compound & symmetry & system & measured & theory & remark & result \\
\hline
Pb3Si5 & Amm2, #38 & with the lattice vectors of Sn3Si5 & - & PET-OMAD-S (machine-learned potential) & without LO-TO splitting & highest phonon wavenumber at q = 0 (without LO–TO splitting) 465 cm-1 \\
C5Si3Ti2 & P3m1, #156 & uniaxially strained by -0.5% along [0001] & - & PBEsol & doubtful & hole effective mass (harmonic mean over directions) 1.784 m_0 \\
LiNi & Pm-3m, #221 & - & - & SevenNet-0 (machine-learned potential) & - & atomic volume 11 A^3/atom \\
C2GaMgP2 & Pmm2, #25 & - & - & PET-OMAD-S (machine-learned potential) & - & atomic volume 17 A^3/atom \\
CoNiPdRu & Pmmm, #47 & - & - & MACE-MPA-0 (machine-learned potential) & - & atomic volume 13 A^3/atom \\
ordered In0.2Ga0.8Sb & R3m, #160 & - & - & r2SCAN & - & atomic volume 30 A^3/atom \\
CsCuS2 & Cmcm & - & - & PBEsol & - & conduction-band effective mass 0.95 m_0 \\
tetragonal O3W & P4/nmm, #129 & ε_biax = -1.5% in the (100) plane, all other strains zero & - & r2SCAN & doubtful & hole effective mass (harmonic mean over directions) 1.595 m_0 \\
ordered Sn0.5Ge0.5F4 & C2/m, #12 & uniaxially strained by +1% along [010] & - & MACE-MPA-0+D3(BJ) (machine-learned potential) & - & atomic volume 14 A^3/atom \\
Al3As2P & Cmc2_1, #36 & - & - & HSE06 & - & calculated band gap 2.5 eV \\
ordered HfTa0.5Nb0.5N2 & P3m1, #156 & P3m1 atomic arrangement with 20% mixed pairs & - & PBEsol & - & density of states within about 0.4 eV of the Fermi energy 0.271 states/eV per atom \\
AsNbO4 & Cmcm, #63 & - & - & HSE06 & - & calculated smallest direct gap 2.329 eV \\
rutile F2Ni & - & -1.6% equibiaxial strain in (001) & unstrained F2Ni (P42/mnm): volume = 11.11 Å³/atom (diffraction) & MACE-MPA-0 (machine-learned potential) & - & atomic volume 11 A^3/atom \\
Nb4SSe7 & P3m1 & - & - & PBE+D3(BJ) & doubtful & density of states within about 0.4 eV of the Fermi energy 0.708 states/eV per atom \\
tetragonal F2HK & - & +1.5% strain along [110], no Poisson relaxation & - & HSE06+D3(BJ) & - & calculated smallest direct gap 9.296 eV \\
PbSiO3 & Pm-3m & -1.6% biaxial strain in the (111) plane & unstrained PbSiO3 (alamosite, P2/c): size of the birefringence = 0.021 (single crystal, at 589 nm); unstrained PbSiO3 (monoclinic): refractive index = 1.961 (at 589 nm, anisotropic crystal) & PBE+D3(BJ) & - & relative permittivity εr (electronic contribution, averaged over directions) 5.833; directionally averaged long-wavelength refractive index 2.415; optical birefringence (extraordinary minus ordinary) -0.002 \\
HfO4Si & P-4m2, #115 & - & HfO4Si (I41/amd): volume = 10.73 Å³/atom (diffraction) & PBE & - & atomic volume 10 A^3/atom \\
ordered NiGe0.25Si0.75 & Pm, #6 & +1.6% strain along [001], no Poisson relaxation & - & PBE & - & mean nearest-neighbour (NN) spacing 2.311 Å; shortest Si–X distance (X in the first shell) 2.286 Å; maximum distance from Si to its first-shell neighbors 2.760 Å \\
Ba3ZrTi2O9 & Cmm2 & +0.8% biaxial strain in the (100) plane & - & PBEsol & - & atomic volume 14 A^3/atom \\
ordered CdSe0.5Te0.5 & R3m, #160 & - & - & PBEsol & - & unit-cell parameter a 4.450 Å; c 21.80 Å; density ρ 5.748 g/cm3; mean nearest-neighbour (NN) spacing 2.681 Å \\
ordered Hf0.25Zr0.75O2 & I-42m, #121 & uniaxially strained by +2% along [110] & - & PBEsol & - & calculated smallest direct gap 4.146 eV \\
CGeMo2 & P3m1, #156 & - & - & SevenNet-l3i5 (machine-learned potential) & doubtful: it relaxed to a cell whose proportions differ from the given one's by over 8% & atomic volume 16 A^3/atom \\
SnTe4W & P3m1, #156 & - & - & LDA & - & density of states within about 0.2 eV of the Fermi energy 0.714 states/eV per atom \\
B2 MnNi & Pm-3m, #221 & - & volume = 13.23 Å³/atom (diffraction) & PBEsol & - & atomic volume 12 A^3/atom \\
Sc3In2N5 & C2/m & +0.5% uniaxial strain along [001] & - & PBE & - & atomic volume 12 A^3/atom \\
ordered InSb0.5P0.5 & P-4m2, #115 & - & - & WC & - & atomic volume 30 A^3/atom \\
berlinite AlO4P & - & - & volume = 12.88 Å³/atom (298 K, diffraction) & PBE & - & atomic volume 14 A^3/atom \\
BiCuInSn & P3m1, #156 & - & - & PBE & - & density of states within about 0.2 eV of the Fermi energy 0.509 states/eV per atom; ⟨vF⟩ 8.292 10⁵ m/s \\
PbHgS2 & R3m & - & - & HSE06@PBE & - & calculated band gap 1.0 eV \\
NbRe & Cmmm, #65 & - & - & MACE-MPA-0 (machine-learned potential) & - & atomic volume 16 A^3/atom \\
Fe2Co4InAl & R-3m & - & - & MACE-MPA-0 (machine-learned potential) & without LO-TO splitting & highest phonon wavenumber at q = 0 (without LO–TO splitting) 345 cm-1 \\
ordered CdS0.8Se0.2 & R3m, #160 & 2 GPa & - & Stillinger-Weber (force field) & - & atomic volume 25 A^3/atom \\